r2SCAN+rVV10 gives the (10-10) face of MnAl5 intermetallic in P-62m (12.1 Å film) a γ_surf of 1.59 J/m².
MS-PBEl predicts that Fe4Co3Ni3 intermetallic in Pm has a near-Fermi-level density of states (DOS, window half-width ≈ 0.4 eV) of 0.846 states/eV per atom, a spin polarisation of the electronic states near the Fermi level of -62.38 % and a maximum local spin moment of 2.795 Bohr magnetons.
Experimentally, InAs0.5Sb0.5 (alloy, zinc blende, F-43m) has a band gap of 0.11 eV (film, 5 K, magneto-infrared transmission). DFT-HSE06 gives the (110) ordered InAs0.5Sb0.5 surface in I-42d (11.2 Å film) a calculated VBM–CBM gap of 1.18 eV.
DFT-HSE06 gives TiIn7As5Sb3 in Cm (far pair) (remark: doubtful: it includes the strain energy of another functional's geometry) an energy change ΔE on forming the pair from isolated defects of -0.197 eV.
r2SCAN+D3(BJ) predicts that Cl substituting for S (site 1 of 2) in a sheet of TiS2I2 (1 in 12) (remark: doubtful) has an electron affinity χ of 5.22 eV.
DFT-r2SCAN predicts that the (11-20) surface of WMoSi2C4 in P3m1 (6.2 Å film) has a γ_surf of 2.15 J/m².
DFT-r2SCAN predicts that a neutral As vacancy (V_As) (next to 4 Al) in GaAl3As2P2 in Pm (32-atom cell) has a mean outward relaxation of the nearest neighbours around the defect of -0.228 Å and a largest displacement of a host atom of 0.456 Å.
SOGGA11 predicts that In at the Cr position (In_Cr) in vanadium chromium sulfide (V2CrS6) in P-1 (1 in 4) has a near-Fermi-level density of states (DOS, window half-width ≈ 0.4 eV) of 0.517 states/eV per atom, a spin polarisation of the electronic states near the Fermi level of 5.73 %, a net spin magnetic moment per cell of 6.322 Bohr magnetons and a maximum local spin moment of 2.234 Bohr magnetons.
In experiments on undoped CdSiAs2 (I-42d), the band gap is 1.6 eV. r2SCAN0 predicts that Fe at the Si position (Fe_Si) in chalcopyrite CdSiAs2 in I-42d (25% Fe) has a calculated maximum gap around the Fermi energy of 0.701 eV, a calculated HOMO-LUMO gap of 0.000 eV, a net spin magnetic moment per cell of 4 Bohr magnetons and a maximum local spin moment of 3.778 Bohr magnetons.
DFT-HSE06 gives the (110) surface of Rh2NiGe in Fm-3m (8.3 Å film) a calculated VBM–CBM gap of 0.00 eV.
DFT (LDA) gives a neutral Se vacancy (V_Se) in a sheet of Nb2CSSe (35-atom cell, from the pure elements) (remark: doubtful: it includes the strain energy of another functional's geometry) an E_f of 1.96 eV.
DFT-r2SCAN gives lanthanum ruthenium nickel silicide (La2RuNi3Si4) in P-4m2 (remark: doubtful: differences from other cells or methods may come from unequal k-meshes, smearings or other settings) a near-Fermi-level density of states (DOS, window half-width ≈ 0.4 eV) of 0.449 states/eV per atom.
HISS predicts that SrCaMgAsSb in Cmc21 has a calculated minimum direct band gap of 1.971 eV.
DFT-r2SCAN predicts that the (110) face of Y4Au5In intermetallic in P4/mmm (7.5 Å film) has a mean NN distance of 2.978 Å, a film thickness (nucleus to nucleus) of 5.366 Å and a minimum nearest-neighbour distance of 2.925 Å.
DFT-r2SCAN gives the (100) face of La2Ni2Sn intermetallic in P4/mbm (3.7 Å film) a near-Fermi-level density of states (DOS, window half-width ≈ 0.2 eV) of 0.919 states/eV per atom.
DFT-HSE06 predicts that a neutral Ir vacancy (8-fold site) in La3Ir3Ga2 in P21/m (32-atom cell) has a near-Fermi-level density of states (DOS, window half-width ≈ 0.4 eV) of 0.516 states/eV per atom.
rMS-RPBEl predicts that a neutral C interstitial in MgB2C2 in Pnnm (60-atom cell) has a net spin magnetic moment per cell of 2 Bohr magnetons and a maximum local spin moment of 0.260 Bohr magnetons.
DFT-PBEsol predicts that S substituting for B (10-fold site) in Mo5B3 in Fmmm (1 in 12) has a substitution energy E_sub of 0.57 eV.
DFT-PBEsol predicts that a neutral Ca vacancy (V_Ca) (site 2 of 3) in Ca5AuZn4 intermetallic in P4/mmm (40-atom cell) has a near-Fermi-level density of states (DOS, window half-width ≈ 0.4 eV) of 0.697 states/eV per atom.
PET-OMAD-S+D3(BJ) (machine-learned potential) gives VSe2H in R3m a formation energy per atom of -0.58 eV/atom.
optB86b-vdW gives the (001) face of VPd intermetallic in P4/nmm (17.8 Å film) a near-Fermi-level density of states (DOS, window half-width ≈ 0.2 eV) of 1.287 states/eV per atom.
DFT-PBEsol gives the (101) surface of CsCuF3 in P4/mbm (10.0 Å film) (remark: doubtful) a γ_surf of 0.29 J/m².
SCAN+rVV10 predicts that Cd substituting for In in InGaAsSb in P3m1 (1 in 9) (remark: doubtful: it includes the strain energy of another functional's geometry) has a substitution energy E_sub of 0.54 eV.
DFT-r2SCAN gives Nb at the Ti position (Nb_Ti) (6-fold site) in Ti2Ni intermetallic in Fd-3m (1 in 16) an a of 11.26 Å, an average nearest-neighbor distance at the 6-coordinate dopant site of 2.546 Å and a volumetric strain based on volume per atom of 0.572 %.